- SrPbPBr in R3m, in the BaSrPBr lattice: r²SCAN mean distance to the nearest neighbour 3.058 Å, mean distance from the Pb site to its 6 nearest neighbours 3.434 Å
- MnGeSe4 in C2/m, magnetic moments reversed on every other (001) plane: r2SCAN+rVV10 volume 22.0 Å³/atom
- USiS in P4/nmm: TM volume 18.2 Å³/atom [lab value: volume = 19.59 Å³/atom (diffraction)]
- U2N2Te in P-3m1: GGA-PBEsol volume 18.3 Å³/atom [lab value: U2N2Te (I4/mmm): volume = 19.73 Å³/atom (diffraction)]
- InAl4P2As3 in I-4m2: GGA-PBEsol formation energy -0.42 eV/atom
- CrInFCl2 in P4/mmm, 120° spin-spiral state: r²SCAN magnetic moment 0.00 μB/atom
- carbon ditelluride (CTe2) in Pbcn, external pressure of 1 GPa: HSE06+D3 volume 32.4 Å³/atom
- C18H4I4N4S4 in P-1, external pressure of 2 GPa: M06-HF calculated smallest direct gap 6.997 eV
- Co3BSn in Pm-3m, [001]–[110] shear strain: +0.75%: LDA density of states within about 0.2 eV of the Fermi level 0.635 states/eV per atom, energy relative to the unstrained cell 0.139 meV/atom, shear stress 0.543 GPa
- FeRuP4 in P2/m, -1% biaxial strain parallel to (001): MACE-MPA-0 (machine-learned potential) volume 13.5 Å³/atom
- Pt2S3Te in P-1, at 1 GPa: r²SCAN (remark: doubtful: it relaxed to a cell whose proportions differ from the given one's by over 8%) calculated band gap 0.43 eV
- SnMn3 in P63/mmc, external pressure of 4 GPa: r²SCAN (remark: doubtful) volume 15.7 Å³/atom
- sodium tin trichloride (NaSnCl3) in Cm: GGA-PBEsol elastic Debye temperature 165.7 K
- Ga4AlSb5 in Cm: r²SCAN hole mass (harmonic mean over directions) 0.077 m_e
- SnAl2ZnN4 in Pm: GGA-PBEsol volume 11.9 Å³/atom
- Zn4InAlO7 in P63/mmc, -0.8% uniaxial strain along [1-100]: r²SCAN energy relative to the unstrained cell 0.375 meV/atom, uniaxial stress, positive in tension -1.209 GPa
- Cd2Zn2SSeTe2 in Amm2, -1.6% biaxial strain parallel to (001): Stillinger-Weber (force field) energy relative to the unstrained cell 3.737 meV/atom, mean in-plane stress, positive in tension -1.424 GPa
- SrAg2Te2 in P-3m1: LDA electron effective mass 0.08 m_e
- Mn8VW3 in P3m1, -1.2% biaxial strain parallel to (0001): r²SCAN lattice constant a 4.610 Å, lattice constant c 7.726 Å, density 12.17 g/cm³, mean distance to the nearest neighbour 2.411 Å, shortest distance from Mn to its first shell of neighbours 2.223 Å, longest distance from Mn to its first shell of neighbours 2.785 Å
- Ga3AuSc3Ge2 in P-62m: GGA-PBEsol formation energy -0.67 eV/atom
- PuNTe in P4/nmm, +2% biaxial strain parallel to (001): HSE12 magnetic moment 1.15 μB/atom
- Mn6V5Si in Cmmm: r²SCAN (remark: doubtful) density of states within about 0.4 eV of the Fermi level 0.430 states/eV per atom, spin polarisation near the Fermi level 37.24 %, largest spin moment on one atom 2.913 μB
- CSi7 in P-4m2: r²SCAN lattice constant a 3.649 Å, lattice constant c 10.43 Å, density 2.495 g/cm³, mean distance to the nearest neighbour 2.217 Å, shortest distance from C to its first shell of neighbours 2.076 Å, longest distance from C to its first shell of neighbours 2.076 Å
- Zn2Ag5Al in I4/mmm, in the MgAg5Zn2 lattice: r²SCAN mean distance to the nearest neighbour 2.782 Å, mean distance from the Al site to its 14 nearest neighbours 2.966 Å